Calculated properties

CuNCO (Cmcm); DFT (LDA); formation energy: 0.24 eV per atom
Sn3PbCl4I4 (P1); rVV10 (remark: doubtful: it relaxed to a cell whose proportions differ from the given one's by over 8%); electron effective mass: 0.40 electron masses
WAs2 (C2/m), under biaxial strain of +1% in the (001) plane; DFT (r2SCAN); lattice constant a: 9.162 Å; lattice constant b: 3.382 Å; lattice constant c: 7.685 Å; density: 10.71 g/cm³; mean distance to the nearest neighbour: 2.557 Å; shortest distance from As to its first shell of neighbours: 2.457 Å; vs experiment: WAs2 (C2/m): a = 9.079, b = 3.318, c = 7.692 Å (on the paper's own axes)
Au5Al (Cmmm); EAM (force field); bulk modulus: 144 GPa
PbCdSn2Se4 (P2/m), -0.75% axial strain in the [100] direction; DFT-PBEsol; energy relative to the unstrained cell: 0.221 meV/atom; uniaxial stress, positive in tension: -0.363 GPa
InAl3SbAs3 (Pm), constrained to the InGa3SbAs3 lattice; DFT (r2SCAN); lowest optical phonon at the zone centre (negative if imaginary): 50.76 cm⁻¹
NbHfB2 (Amm2), constrained to the NbWB2 lattice; DFT (r2SCAN); density of states within about 0.2 eV of the Fermi level: 0.320 states/eV per atom; mean Fermi velocity: 5.500 10⁵ m/s; Drude plasma energy (mean over directions): 5.250 eV; resistivity times mean free path, ρλ (mean over directions): 11.30 10⁻¹⁶ Ω m²
Ca2Rh3Ni2B4 (Fmmm); SevenNet-0 (machine-learned potential); bulk modulus: 159 GPa
IF5 (Cmc21); GW (G0W0 from r2SCAN); calculated band gap: 8.60 eV
Na2BaSiTe4 (I-42m); DFT-PBEsol (remark: without LO-TO splitting); highest zone-center phonon: 344 cm⁻¹
NbRhCo4 (F-43m); PET-OMat-S (machine-learned potential); shear modulus (Hill average): 85.24 GPa; Young's modulus (Hill average): 223.4 GPa; elastic constant C11: 307.9 GPa; elastic constant C12: 140.8 GPa; elastic constant C44: 86.37 GPa; highest zone-centre vibration of the computed cell: 357.2 cm⁻¹
VPt2 (I4/mmm); DFT-PBEsol; lowest optical phonon at the zone centre (negative if imaginary): 110.0 cm⁻¹
Y4Hf3ZrSb4 (C2/m); GAM; formation energy: -0.52 eV per atom
WPd4 (I4/m), on the lattice of WNi4; hybrid DFT (HSE06); calculated band gap: 0.00 eV
α-AgGaO2, shear strain of +1.5% between the [11-20] and [0001] directions; DFT-PBEsol; calculated band gap: 0.64 eV; vs experiment: unstrained AgGaO2 (α, delafossite, R-3m): band gap = 2.38 eV
Mn3FeAl4 (P4/mmm); DFT (r2SCAN) (remark: doubtful: it relaxed to a cell whose proportions differ from the given one's by over 8%); formation energy: -0.28 eV per atom
Cu2C (Fm-3m); RPA@r2SCAN; formation energy: 0.92 eV per atom
La2Rh4NiPtB2 (I4/mmm); SevenNet-l3i5 (machine-learned potential); elastic constant C44: 22.05 GPa; Poisson's ratio (Hill average): 0.402; longitudinal speed of sound in a polycrystal: 4.494 km/s; transverse speed of sound in a polycrystal: 1.822 km/s; elastic Debye temperature: 245.7 K
InGaAl2P2Sb2 (P2); PET-MAD-S 1.6 (machine-learned potential); formation energy: -0.33 eV per atom
LaCu2Ge2 (I4/mmm); PBEsol+SOC; density of states within about 0.2 eV of the Fermi level: 0.282 states/eV per atom
CaRhP (P63/mmc); DFT (LDA); volume: 18.5 Å³ per atom
MgZn4Te5 (I-4m2); DFT-PBEsol; volume: 29.0 Å³ per atom
vacancy-ordered double perovskite Cs2ZrBr6; rev-vdW-DF2 (remark: without LO-TO splitting); highest zone-center phonon: 224 cm⁻¹
ScAl3O6 (P-6m2); SevenNet-l3i5 (machine-learned potential); shear modulus (Hill average): 40.28 GPa; Young's modulus (Hill average): 113.3 GPa; elastic constant C11: 292.4 GPa; elastic constant C12: 273.9 GPa; elastic constant C13: 100.8 GPa; elastic constant C33: 305.1 GPa
RbCd2BO3Cl2 (R32); GAM; hole mass (harmonic mean over directions): 2.292 m_e
Cd3In2GaP3Se3 (Cm), under biaxial strain of +0.8% in the (010) plane; DFT (r2SCAN); lowest optical phonon at the zone centre (negative if imaginary): 46.36 cm⁻¹
HgCd2STe2 (Cm); DFT (r2SCAN); volume: 31.8 Å³ per atom
B5N4Sb (Imm2); hybrid DFT (HSE06); calculated band gap: 0.00 eV
V3Te2 (I4/mmm); DFT (LDA); lowest optical phonon at the zone centre (negative if imaginary): 43.55 cm⁻¹
KIBr2 (P6_3/mmc); rev-vdW-DF2; calculated smallest direct gap: 1.488 eV
In2IClBr4 (P1); HSE06+D3(BJ); calculated band gap: 3.25 eV
AlB2P2As (Imm2), under biaxial strain of +0.5% in the (100) plane; hybrid DFT (HSE06); calculated smallest direct gap: 1.000 eV; energy relative to the unstrained cell: 0.728 meV/atom; mean in-plane stress, positive in tension: 1.592 GPa